First-principles data

| Formula | Symmetry | System | Functional | Remark | Result | measured |
|---|---|---|---|---|---|---|
| HfSiO4 | P2 | -2.25% uniaxial strain along [010] | DFT (r2SCAN) | - | longest distance from Si to its first shell of neighbours 1.628 Å; mean transverse strain 0.975 % | - |
| trigonal H2CoO2 | P-3m1, trigonal | -1.5% (0001) biaxial strain | HSEsol | - | largest spin moment on one atom 2.713 μB | - |
| Si3C2Ge | P3m1 | at 1.5 GPa | DFT (LDA) | - | density of states within about 0.4 eV of the Fermi level 0.242 states/eV per atom | - |
| V6PtPd | P4/mmm | +0.5% biaxial strain in the (001) plane | MACE-MPA-0 (machine-learned potential) | - | volume 13.8 Å³ per atom | - |
| tetragonal Ge2OS | P-4m2, tetragonal | - | rev-vdW-DF2 | - | volume 18.1 Å³ per atom | - |
| monoclinic BaSr2Sn3O6 | C2, monoclinic | - | DFT (r2SCAN) | - | shortest distance from O to its first shell of neighbours 2.043 Å; longest distance from O to its first shell of neighbours 2.531 Å | - |
| cubic TlSe | Pm-3m, cubic | - | DFT-PBE | - | volume 26.5 Å³ per atom | TlSe (I4/mcm): volume 28.02 Å³/atom (diffraction) |
| hexagonal Mn4Bi3As | P-6m2, hexagonal | - | MACE-MPA-0 (machine-learned potential) | without LO-TO splitting | highest zone-center phonon frequency 215 cm⁻¹ | - |